Compound & Symmetry & Case & measured & Theory & Remark & Result \\
\hline
rhombohedral Ga$_3$InP$_3$As & R3m & (0001) biaxial strain, ε = -1.5% & - & MS0 & - & mean biaxial stress (tension positive) -2.638 GPa \\
orthorhombic TiHf$_2$N$_3$ & Immm & - & - & PET-OMAD-S (machine-learned potential) & - & formation energy per atom -1.93 eV atom⁻¹ \\
orthorhombic FePSe & Pmn2$_1$ & - & - & r2SCAN+rVV10 & - & formation energy per atom -0.34 eV atom⁻¹ \\
tetragonal BaSr$_3$AsBiO & I4mm & - & - & SevenNet-l3i5 (machine-learned potential) & - & mean atomic volume 31.8 Å³/atom \\
trigonal ordered AlP$_{0.5}$Sb$_{0.5}$ & P3m1 & (0001) biaxial strain, ε = +3% & - & DFT-r2SCAN & - & cell length a 4.224 angstrom; lattice parameter c 6.708 angstrom; crystal density 3.311 g/cm3; average nearest-neighbor distance 2.482 angstrom; shortest Sb nearest-neighbour distance 2.634 angstrom; longest center-to-vertex distance in the Sb coordination polyhedron 2.676 angstrom \\
In3P2Sb & Cm & - & - & PET-OMAD-S (machine-learned potential) & - & shear modulus (VRH average) 24.41 GPa; Young's modulus (Voigt–Reuss–Hill average) 63.61 GPa; ν (Hill average) 0.303; H$_V$ (empirical estimate) 3.685 GPa; polycrystalline P-wave velocity 4.083 km s⁻¹; polycrystalline transverse sound velocity 2.170 km s⁻¹ \\
monoclinic Sr$_2$GeO$_4$ & P2$_1$/m & - & - & DFT-HSE06 & - & computed E$_g$^dir 5.378 eV \\
hexagonal RhLaP & P-6m2 & - & RhLaP (I41md): electron–phonon coupling constant 0.52 (by McMillan's formula, review quoting the group's 2014 measurements) & DFT-r2SCAN & - & phonon-induced electrical resistivity parallel to the basal plane at 300 K 50.42 μΩ-cm; c-axis electron-phonon resistivity at 300 K 465.7 μΩ-cm; electron-phonon coupling strength λ 1.302; 300 K electron mean free path 2.235 nm \\
cubic RhRuZrMg & F-43m & - & - & PET-OMat-S (machine-learned potential) & - & formation energy per atom -0.55 eV atom⁻¹ \\
tetragonal GaAg$_5$Zr & P4/mmm & - & - & optB88-vdW & - & mean atomic volume 19.4 Å³/atom \\
monoclinic AlAuS$_2$ & P2/c & uniaxial [001] strain of +2.25%, laterally clamped & - & r2SCAN+rVV10 & - & computed E$_g$^dir 1.793 eV \\
trigonal Zn$_3$Cd$_3$S$_5$Se & P3m1 & in the Mg$_3$Zn$_3$S$_5$Se lattice & - & B1WC & - & computed E$_g$^dir 2.362 eV \\
LiIrGa2 & Fm-3m & - & band gap 0 eV (a metal, no gap) & optB88-vdW & - & computed energy gap 0.00 eV \\
AlB2-type HfB$_2$ & P6/mmm & uniaxially strained by -1% along [1-100] & - & DFT-r2SCAN & - & lowest optical phonon frequency at Γ (imaginary shown as negative) 443.9 cm⁻¹ \\
monoclinic Na$_2$HPS$_4$ & Cm & - & - & DFT-r2SCAN & - & crystal density 1.875 g/cm3; average nearest-neighbor distance 2.034 angstrom; cell length a 8.040 angstrom; lattice constant b 10.22 angstrom; lattice parameter c 5.823 angstrom; β (conventional cell) 130.3 ° \\
hexagonal Ta$_3$C$_2$Si & P6$_3$/mmc & - & - & DFT-PBEsol & - & density of states within about 0.4 eV of the Fermi energy 0.440 states/eV per atom \\
monoclinic La$_4$N$_2$Te$_3$ & C2/c & - & - & PET-OMAD-S (machine-learned potential) & - & lowest optical phonon frequency at Γ (imaginary shown as negative) 45.80 cm⁻¹ \\
GaAl2N3 & P3m1 & -1% uniaxial strain along [0001] & - & DFT-r2SCAN & - & E(ε) − E(0) 1.476 meV/atom; tension-positive uniaxial stress -4.276 GPa \\
tetragonal PtTiZr & P4/nmm & - & - & AM05 & - & density of states within about 0.2 eV of the Fermi energy 0.620 states/eV per atom \\
ScGaBi2S6 & Pm & - & - & DFT-PBEsol & doubtful & ε(0) 37.0 \\
LuCuO2 & R-3m & -1% biaxial strain in the (10-10) plane & - & DFT-HSE06 & - & mean atomic volume 14.5 Å³/atom \\
hexagonal AuV$_4$C$_2$P & P-6m2 & in the Ta$_4$AuC$_2$P lattice & - & DFT-r2SCAN & - & average nearest-neighbor distance 2.292 angstrom; mean distance between the vanadium site and the 3 closest atoms 2.134 angstrom \\
tetragonal HgLiKTe$_2$ & I-4m2 & - & - & DFT-PBEsol & - & elastic stiffness coefficient c$_{13}$ 12.31 GPa; elastic stiffness coefficient c$_{33}$ 38.16 GPa; elastic stiffness coefficient c$_{44}$ 4.07 GPa; ν (Hill average) 0.334; polycrystalline P-wave velocity 2.433 km s⁻¹; polycrystalline transverse sound velocity 1.215 km s⁻¹ \\
R-phase FeBiO$_3$ & - & (10-10) biaxial strain, ε = +1% & unstrained FeBiO3 (perovskite, R3c): ordered moment 3.7 μB (for Fe, neutron diffraction) & DFT-PBEsol & - & largest local magnetic moment (spin contribution) 3.530 μ_B; E(ε) − E(0) 0.931 meV/atom; mean biaxial stress (tension positive) 1.186 GPa \\
rhombohedral GaBAs$_2$ & R3m & - & - & DFT-r2SCAN & without LO-TO splitting & highest Γ-point phonon frequency 646 cm⁻¹ \\
LaGeAl3 & I4mm & - & - & PET-MAD-S 1.6 (machine-learned potential) & without LO-TO splitting & highest Γ-point phonon frequency 348 cm⁻¹ \\
BeCd4SSe4 & R3m & - & - & DFT-HSE06 & - & B$_0$ 55 GPa \\
rhombohedral Bi & R-3m & +1.6% biaxial strain in the (11-20) plane & - & mBEEF & - & density of states within about 0.2 eV of the Fermi energy 0.084 states/eV per atom; E(ε) − E(0) 2.456 meV/atom; mean biaxial stress (tension positive) 0.946 GPa \\
tetragonal PdTa & P4/mmm & - & - & DFT-r2SCAN & - & mean atomic volume 16.0 Å³/atom \\
orthorhombic Al$_2$GaAs$_3$ & Cmc2$_1$ & - & - & DFT-r2SCAN & - & m$_e$* 0.21 m_0 \\
Ti2PdN & R3m & - & - & RPA@r2SCAN & - & formation energy per atom -1.13 eV atom⁻¹ \\
ZnPbSn2P3Sb & P1 & -0.5% biaxial strain in the (100) plane & - & DFT-PBEsol & without LO-TO splitting & highest Γ-point phonon frequency 331 cm⁻¹ \\